Simulation summary

[hybrid DFT (HSE06)] Cs3GaP2 (space group P21/c, #14), silicon on the gallium site (site 1 of 2), substitution level 1/8: computed widest gap near the Fermi level = 0.906 eV, computed gap between filled and empty levels = 0.701 eV, net spin moment of the cell = 1 μB, largest spin moment on one atom = 0.133 μB
[hybrid DFT (HSE06)] Ca2Au3Zn4Sn (space group C222, #21), nickel on the gold site (8-fold site), substitution level 1/9: density of states within about 0.4 eV of the Fermi level = 0.328 states/eV per atom
[DFT (r2SCAN)] K2CuIrH6 (space group P-3m1, #164): volume = 14 Å³ per atom
[DFT (r2SCAN)] Hf2Zr2MoC5 (space group R3m, #160), neutral hafnium on the zirconium site (site 1 of 2), 30-atom supercell (remark: doubtful: the cells may differ in a second way, such as a distortion that only some of them made, so their differences needn't come from the stated change): density of states within about 0.4 eV of the Fermi level = 0.189 states/eV per atom
[TM] MgScAlO4 (space group Imma), neutral F interstitial, 28-atom cell, from the pure elements (remark: doubtful: it includes the strain energy of another functional's geometry): formation energy = 0.7 eV
[hybrid DFT (HSE06)] CaInClBr2 (space group Cmcm, #63), neutral bromine-site vacancy, 30-atom supercell: computed widest gap near the Fermi level = 2.395 eV, computed gap between filled and empty levels = 0.923 eV, net spin moment of the cell = 1 μB, largest spin moment on one atom = 0.134 μB
[DFT (r2SCAN)] BaGe7As6P6 (space group P-1, #2): energy of mixing from BaGe7P12 and BaGe7As12 in the R-3 structure = 14.36 meV/atom
[hybrid DFT (HSE06)] In4GaN5 (space group I4/m, #87): computed band gap = 1.2 eV [experiment: Ga0.2In0.8N (alloy, P63mc): band gap 0.98 eV (film, 10 K, photoluminescence)]
[PET-MAD-S 1.6 (machine-learned potential)] Cd3Zn2Se5 (space group Cm): formation energy = -0.8 eV per atom
[DFT (r2SCAN)] copper sulphate, chlorine on the oxygen site (1-fold site) in a sheet, substitution level 1/16 (remark: not the ground state; doubtful): work function = 6.2 eV
[SG4] Ni3In7 (space group Im-3m, #229): density of states within about 0.4 eV of the Fermi level = 0.296 states/eV per atom
[DFT (r2SCAN)] BaSr3Sb4O14 (space group Amm2, #38): volume = 14 Å³ per atom
[DFT-PBEsol] LaCuIn2 (space group Cmcm, #63), (001) surface, 10.9 Å thin film: work function = 4.0 eV
[HSEsol] alpha-quartz germanium oxide (space group P3121, #152), cadmium on the germanium site, substitution level 1/9: computed widest gap near the Fermi level = 2.446 eV, computed gap between filled and empty levels = 1.107 eV, net spin moment of the cell = 2 μB, largest spin moment on one atom = 0.725 μB [experiment: undoped GeO2 (hexagonal, quartz type, P3121): band gap 6.6 eV]
[DFT (r2SCAN)] Mg2Rh2Zn (space group P4/mbm, #127) (remark: doubtful): density of states within about 0.2 eV of the Fermi level = 0.594 states/eV per atom
[hybrid DFT (HSE06)] InGa2P3 (space group R3), neutral P-on-Ga antisite (site 1 of 2), 24-atom cell: mean outward shift of the defect site's first shell of neighbours = 0.047 Å, largest shift of a host atom = 0.305 Å